DFT results

[PBEsol] NaAgO(110) surface (F-43m), 3.9 Å film: E_surf = 0.35 J m-2
[SCAN] ordered Ge0.1Si0.9 (Cm), neutral Li in an interstitial position, 30-atom cell: calculated largest energy gap near the Fermi level = 0.942 eV, calculated ε(lowest unoccupied) − ε(highest occupied) = 0.000 eV
[PET-OMat-S (machine-learned potential)] NaHg (Cmcm): volume = 26.6 A^3/atom; vs expt.: volume = 25.26 Å³/atom (diffraction)
[r2SCAN+rVV10] Cs2SiF6 (Fm-3m), neutral Cu in an interstitial position, 36-atom cell, from the pure elements: E_f = 3.91 eV